Crystal	Space group	Case	Functional	Remark	Result	expt.
KInP2S7	C2, no. 5	neutral S vacancy (V_S) (site 4 of 4), 33 atoms per supercell	LDA	-	calculated widest gap near the Fermi level 1.843 eV; calculated gap between filled and empty levels 1.843 eV	-
SrSi2-type barium silicide	-	-	PBE	-	formation energy -0.37 eV/atom	BaSi2 (Pnma): formation enthalpy -140 kJ/mol, or -0.484 eV/atom (powder, Knudsen effusion vapour pressures)
Zn2SSe	P-4m2	Cl substituting for Se, under +3% of biaxial strain in the (001) plane, 1 in 8	PBE	-	calculated widest gap near the Fermi level 1.268 eV; calculated gap between filled and empty levels 0.000 eV	-
ScGaAlN3	P3m1, no. 156	(11-20) facet, film 7.6 angstroms in thickness	PBE	-	surface energy 2.27 J/m2	-
HfSnSe4	P2/m, no. 10	-	r2SCAN+rVV10	-	calculated band gap 0.00 eV	-
SbTe2	P-3m1, no. 164	Si substituting for Sb (Si_Sb), 1-in-9 replacement	PBEsol	-	density of states within about 0.4 eV of the Fermi level 0.615 states/eV per atom	-
lacunar spinel V4GaS8	F-43m, no. 216	(001) facet, film 4.8 angstroms in thickness	PBEsol	-	mean distance to the nearest neighbour 2.277 Å; distance between the film's outermost nuclei 2.798 Å; shortest distance between two atoms 2.244 Å	-
Co4PdPtNi8	P2/m, no. 10	-	EAM (force field)	-	shear modulus (Hill average) 67.48 GPa; Young's modulus (Hill average) 179.7 GPa; highest zone-centre vibration of the computed cell 308.6 cm⁻¹; energy of mixing from Co2PdNi4 and Co2PtNi4 in the R-3m structure 8.005 meV/atom; Poisson's ratio (Hill average) 0.331; longitudinal speed of sound in a polycrystal 5.099 km/s	-
CuAl4	Immm, no. 71	(010) facet, film 7.7 angstroms in thickness	rSCAN	doubtful: it includes the strain energy of another functional's geometry	surface energy 1.08 J/m2	-
TaWS4	P-6m2, no. 187	vanadium substituting for Ta, +1% biaxial strain in the (0001) plane, 1/4 doping	PET-OMat-S (machine-learned potential)	doubtful: it includes the strain energy of another functional's geometry	substitution energy 0.51 eV	-
niobium metal	Im-3m, no. 229	(311) facet, film 4.0 angstroms in thickness	PBEsol	-	density of states within about 0.2 eV of the Fermi level 1.329 states/eV per atom	-
α-germanium(II) sulfide	-	-	r2SCAN	-	electron effective mass 0.32 m_e	-
ordered Hg0.25Zn0.75S	Pm, no. 6	Al substituting for Zn (Al_Zn) (site 1 of 3), +2% biaxial strain in the (010) plane ({11-20} of the parent hexagonal lattice), 16.7% Al doping	LDA	-	calculated widest gap near the Fermi level 0.679 eV; calculated gap between filled and empty levels 0.000 eV	-
ordered Na0.5Li0.5NbBr6	Pc, no. 7	-	PBE+D3(BJ)	-	lattice constant a 6.552 Å; lattice constant b 7.103 Å; lattice constant c 19.75 Å; β of the conventional cell 90.88 °	-
Si6C5Ge	P1, no. 1	-	PBE	-	lattice constant a 3.162 Å; lattice constant b 5.654 Å; lattice constant c 8.625 Å	-
ordered Mg0.5Zn0.5O	R-3m, no. 166	neutral Zn-on-Mg antisite (Zn_Mg), 28 atoms per supercell	HSE06+D3(BJ)	-	calculated widest gap near the Fermi level 4.086 eV; calculated gap between filled and empty levels 4.086 eV	Mg0.5Zn0.5O (alloy, P63mc): band gap 4.5 eV (film)
brucite MgH2O2	P-3m1, no. 164	nanosheet, 1 monolayer	LDA	-	calculated smallest direct gap 3.317 eV	-
TeSeO6	C2, no. 5	-	PBE+D3(BJ)	-	mean distance from Te to its 6 nearest neighbours 1.972 Å; mean distance from Se to its 6 nearest neighbours 1.844 Å	-
ferrous sulfide	P4/nmm, no. 129	nanosheet, number of layers: 2	rev-vdW-DF2	doubtful	mean distance to the nearest neighbour 2.165 Å; height between the outermost atoms 7.475 Å; mean spacing of the layers 5.013 Å	-
ordered AlAs0.25Sb0.75	Cm, no. 8	-	PBEsol	-	hole mass (harmonic mean over directions) 0.186 m_e; shear modulus (Hill average) 30.75 GPa; Young's modulus (Hill average) 78.25 GPa; Poisson's ratio (Hill average) 0.273; Vickers hardness (empirical estimate) 4.643 GPa	-
Cu2As	P4/nmm, no. 129	(001) facet, film 17.8 angstroms in thickness	PBE	-	work function 4.75 eV	-
Ga3NAs2	P3m1, no. 156	Se substituting for As (Se_As) (site 1 of 2), 1-in-8 replacement	PBE	doubtful: it includes the strain energy of another functional's geometry	substitution energy -0.51 eV	-
B1 yttrium mononitride	-	(001) facet, film 7.4 angstroms in thickness	HSE06@PBE	-	electron affinity 2.40 eV	-
ordered W0.5Mo0.5N	P3m1, no. 156	(11-20) facet, film 5.8 angstroms in thickness	PBEsol	-	electron affinity 4.15 eV	-